DFT results

ZrSi3C2Ge2 (P3m1) / rVV10 / density of states within about 0.2 eV of the Fermi level 0.326 states/eV per atom
BaLa2TiO6 (R32) / PBE / volume 18.2 Å³ per atom
Y2Tl2S3O (#6), ε_biax = -2% in the (001) plane / PBEsol / mean electron effective mass 0.63 electron masses
Tl2SiF6 (thallium(I) hexafluorosilicate) (#225), ε_biax = -1% in the (111) plane / PBEsol / energy relative to the unstrained cell 0.351 meV/atom / mean in-plane stress, positive in tension -0.277 GPa
NbWS2Se2 (#187) / GFN1-xTB (tight binding) / density of states within about 0.2 eV of the Fermi level 0.822 states/eV per atom
H2SiMoO6 (#148) / PBE / volume 7.7 Å³ per atom
Mn5Pt3Ni2 (P4/mmm) / PBEsol / net magnetic moment 2.14 μB per atom
ordered VTa0.5Nb0.5O4 (#12), uniaxial strain ∥ [100]: +3% / PBE / lattice constant a 9.726 Å / lattice constant b 6.016 Å / lattice constant c 4.634 Å / density 6.171 g/cm³ / mean distance to the nearest neighbour 2.004 Å / shortest distance from Nb to its first shell of neighbours 2.010 Å
FePb2H6 (#225) / PBE / volume 11.3 Å³ per atom
KH2PO3S (Cm), -0.5% biaxial strain in the (010) plane / GLLB-SC (remark: doubtful) / hole mass (harmonic mean over directions) 7.818 m_e
ordered Si0.5Ge0.5 (#25) / Tersoff (force field) / volume 21.3 Å³ per atom
cesium hexaiodostannate double perovskite, ε_biax = -3% in the (001) plane / WC / volume 39.8 Å³ per atom [observed: unstrained Cs2SnI6 (Fm-3m): volume 43.67 Å³/atom (293 K, diffraction)]
BiAsSe2Te (R3m), on the lattice of BiSbSe2Te / LDA (remark: without LO-TO splitting) / highest zone-center phonon frequency 184 cm⁻¹
NiPtCo2Si4 (#6) / PET-OMat-S (machine-learned potential) / volume 12.8 Å³ per atom
CoNi3Si8 (P4/mmm) / GFN1-xTB (tight binding) (remark: doubtful: it relaxed to a cell whose proportions differ from the given one's by over 8%) / volume 14.7 Å³ per atom
RuNb (#166) / r²SCAN / density of states within about 0.2 eV of the Fermi level 1.233 states/eV per atom / mean Fermi velocity 4.207 10⁵ m/s / energy relative to the CsCl type structure 257.1 meV/atom